Simulation summary

formula; symmetry; system; theory; remark; result; expt.
SnI2O6F2; P2_1; V_I^0 center (site 2 of 2), 44 atoms per supercell; r2SCAN+rVV10; -; "calculated widest gap near the Fermi level 1.850 eV; calculated gap between filled and empty levels 1.751 eV"; undoped SnI2O6F2 (P21): band gap 4.08 eV
LiC2H3O5; P1; -; HSE06; -; "calculated widest gap near the Fermi level 5.143 eV; calculated gap between filled and empty levels 5.143 eV"; -
brownmillerite Al2Ca2O5; -; -; DD-RSH-CAM; -; "calculated widest gap near the Fermi level 7.182 eV; calculated gap between filled and empty levels 7.182 eV"; -
wurtzite-stannite CdCu2SiS4; -; Zr_Cu center, doped with 25% zirconium; HSE06; doubtful: a hybrid seldom loses a moment, so this one has probably kept a false state from its start; "calculated widest gap near the Fermi level 0.240 eV; calculated gap between filled and empty levels 0.000 eV; net spin moment of the cell 0.000 μB; largest spin moment on one atom 0.000 μB"; undoped CdCu2SiS4 (wurtz-stannite, Pmn21): band gap 2.45 eV (300 K, indirect)